Calculated properties

Compound & Symmetry & Method & Result & expt. \\
\hline
calcite-type AlBO3 & - & PET-OMAD-S (machine-learned potential) & bulk modulus 204 GPa & bulk modulus 207.2 GPa (synchrotron powder XRD in a diamond anvil cell at room temperature) \\
TlYS2 & R-3m & DFT (PBEsol) & bulk modulus 52 GPa & - \\
Cs2NaInF6 & Fm-3m & PET-OMAD-S (machine-learned potential) & longitudinal acoustic velocity (polycrystalline average) 3.614 km/s; transverse elastic wave velocity in the polycrystal 2.031 km/s; θD^el 259.1 K & - \\
half-Heusler MgNiBi & - & DFT (PBEsol) & near-Fermi-level density of states (DOS, window half-width ≈ 0.2 eV) 0.481 states/eV per atom; ⟨vF⟩ 6.778 10⁵ m/s; shear modulus (VRH average) 38.95 GPa; Young's modulus (Voigt–Reuss–Hill average) 99.74 GPa; c11 132.4 GPa; c12 47.38 GPa & - \\